DFT results

In5P4As (Imm2) by GFN1-xTB (tight binding) (remark: without LO-TO splitting) → highest zone-center phonon frequency 346 cm⁻¹
O3-RhNaO2 (R-3m, no. 166) by GW (G₀W₀@PBEsol) → calculated smallest direct gap 2.627 eV [measured: band gap 1.8 eV (298 K, UV-vis diffuse reflectance)]